| Formula | Space group | System | Theory | Result | measured |
|---|---|---|---|---|---|
| CsCl-type AlFe | - | uniaxial [110] strain of +1% | SevenNet-l3i5 (machine-learned potential) | atomic volume 11.9 A^3/atom | unstrained AlFe (Pm-3m): volume 12.32 Å³/atom (diffraction) |
| ordered Hf0.5Zr0.25Ti0.25N | C2/m | uniaxial [100] strain of -2% | DFT-r2SCAN | lattice parameter a 10.28 Å; b-axis lattice constant 3.191 Å; cell parameter along the c axis 5.512 Å; ρ 10.29 g/cm^3; average distance from each atom to its closest neighbor 2.200 Å; minimum distance from Zr to its nearest neighbors 2.264 Å | - |
| Al2Cu2IrMo | Fmm2 | - | PET-OMat-S (machine-learned potential) | lowest ω_opt(Γ) (< 0 if imaginary) 80.62 cm⁻¹ | - |
| ordered Sn0.5Si0.125Ge0.375 | R3m | uniaxial [0001] strain of +0.75% | DFT-PBEsol | atomic volume 28.3 A^3/atom | - |